[r2SCAN meta-GGA] ZrFe6Ge4 [R-3m]: net moment = 0.00 μB/atom
[r2SCAN meta-GGA] YNiO3 [Pnma], (11-2) surface: ionization energy = 5.98 eV
[r²SCAN with the coupling to phonons] Pa3Al [I4/mmm, tetragonal]: Sommerfeld coefficient γ in r2SCAN = 20.09 mJ/(mol K²)
[r2SCAN meta-GGA] Ta2Al4C5 [R-3m]: contrast of the reflectance between polarisations at 633 nm = 19 points
[r2SCAN meta-GGA] InGa2AlO6 [P-1, triclinic]: shear modulus = 78 GPa, Young's modulus = 203 GPa
[anisotropic Eliashberg theory in r²SCAN] MgAl2 [Fd-3m, cubic], spin-orbit: if heavy: superconducting temperature by anisotropic Eliashberg theory in r2SCAN, with any correction for spin-orbit coupling = 0.6 K
[HSE06 hybrid DFT] HfGeO4 [I41/amd, tetragonal]: energy of formation = -2.67 eV/atom
[Boltzmann equation in r²SCAN] Ca2GeO4 [Imma, orthorhombic]: share of the lattice thermal conductivity that is tunnelling between modes in r2SCAN at 300 K = 8.35 %, ratio of the best direction's lattice thermal conductivity to the worst's at 300 K by the Boltzmann equation in r2SCAN = 1.36, lattice thermal conductivity in its worst direction at 300 K by the Boltzmann equation in r2SCAN = 6.70 W/(m K), mean width of the phonons, as a share of their frequency, in r2SCAN at 300 K = 1.5 %, mean lattice thermal conductivity at 300 K by the Boltzmann equation in r2SCAN = 7.53 W/(m K); vs observed: Ca2GeO4 (cunyite, Pnma): thermal conductivity = 0.03 W/(cm K) (298 K, Cr4+-doped laser crystal)
[r2SCAN meta-GGA] LuZrGe4(111) surface [Amm2, orthorhombic]: surface energy = 1.27 J/m2
[r2SCAN meta-GGA] zinc-blende MgS: electronic permittivity by r2SCAN = 3.76; vs observed: MgS (rock-salt, Fm-3m): electronic permittivity = 5.11
[r²SCANh] Ba2Ge3O8 [C2/m, monoclinic]: energy of formation = -2.25 eV/atom
[r2SCAN meta-GGA] rhombohedral LaAlO3 [R-3c, rhombohedral]: electronic permittivity = 4.40, lowest optical vibration at Γ = 33 cm⁻¹, highest vibration at Γ, with the longitudinal shift = 767 cm⁻¹; vs observed: electronic permittivity = 4.51 (perovskite, single crystal, FTIR reflectivity with factorized TO-LO fit)
[r2SCAN meta-GGA] NdInO3 [Pnma]: density = 7.46 g/cm³, energy above competing phases = -20 meV/atom
[DFT (PBEsol)] Pt3Bi2S2 [I213, cubic]: energy of formation = -0.35 eV/atom
[r2SCAN meta-GGA] CaPd4Si2 [P42/mnm, tetragonal]: density = 7.58 g/cm³, energy above competing phases = 21 meV/atom, cohesive energy = 4.74 eV/atom, states at Fermi level = 0.51 per eV per atom
[r²SCAN+rVV10] Mg7Au2In [I4/mmm]: density = 5.24 g/cm³, energy above competing phases = 32 meV/atom, cohesive energy = 2.62 eV/atom, states at Fermi level = 0.33 per eV per atom
[r2SCAN meta-GGA] In2Te2S [Cc]: density = 5.00 g/cm³, energy above competing phases = 34 meV/atom, cohesive energy = 2.98 eV/atom
[r2SCAN meta-GGA] ErIrGe2(105) surface [Immm, orthorhombic]: work function = 4.27 eV
[r²SCAN+U] Sc3VO6 [R-3, rhombohedral]: volume = 11.5 Å³/atom
[r2SCAN meta-GGA] VMoB2 [Amm2, orthorhombic]: spread of the superconducting gap over the Fermi surface in r2SCAN, with any correction for spin-orbit coupling = 42 %, London penetration depth without defects = 42 nm, coherence length without defects in r2SCAN, with any correction for spin-orbit coupling = 388 nm, product of λ and the phonons' mean square energy in r2SCAN, with any correction for spin-orbit coupling = 875 meV², logarithmic mean energy of the phonons that couple in r2SCAN, with any correction for spin-orbit coupling = 36.3 meV
[r²SCAN, of the electrons alone, at long wavelengths] Cu2SiTe3 [Cc]: birefringence = 0.378, refractive index = 3.798
[r²SCAN+rVV10] Hg4Se3S [P-43m, cubic]: net moment = 0.00 μB/atom
[r²SCAN with the gap of HSE06, with independent particles] Cu2MgSnSe4 [I-4]: film's extinction coefficient k at 248 nm = 1.35, film's refractive index n at 248 nm = 2.67
[DFT (PBEsol)] TbCoGa5 [P4/mmm, tetragonal] (remark: 4f moments left out): net moment = 0.00 μB/atom
[r2SCAN meta-GGA] TiRh3(100) surface [Pm-3m, cubic]: surface energy = 2.59 J/m2
[r²SCAN+rVV10] Ta3NbB [Cmcm], (190) surface: surface energy = 3.15 J/m2
[rev-vdW-DF2] Ba3Cu3Si2 [R-3m, rhombohedral]: energy of formation = -0.30 eV/atom
[r2SCAN meta-GGA] V5Ge2B(210) surface [I4/mcm, tetragonal]: surface energy = 2.47 J/m2
[AMSET without the carriers' screening of phonons (r²SCAN's bands fitted to HSE06's, with spin-orbit coupling)] Lu3CuO6 [P-1, triclinic]: share of polar phonons in the pure crystal's scattering of holes at 300 K = 87 %, ratio of the best axis's peak power factor with holes at 300 K by AMSET to the worst axis's at that doping = 357.2, peak power factor with holes at 300 K by AMSET along the best axis = 11.9 μW/(cm K²), conductivity with 10¹⁹ holes per cm³ at 300 K by AMSET = 11 S/cm, mobility with 10¹⁹ holes per cm³ at 300 K by AMSET = 7 cm²/(V s)
[r2SCAN meta-GGA] La3Bi2Te [C2/m]: volume = 36.0 Å³/atom
[r2SCAN meta-GGA] Sc2Zr5O13(-112) surface [P1, triclinic]: surface energy = 1.08 J/m2
[r²SCAN+D4] ZrSe5 [Cmcm, orthorhombic] (remark: only rough, in a semimetal): ratio of the second-greatest to the greatest of the three principal plasma energies = 0.61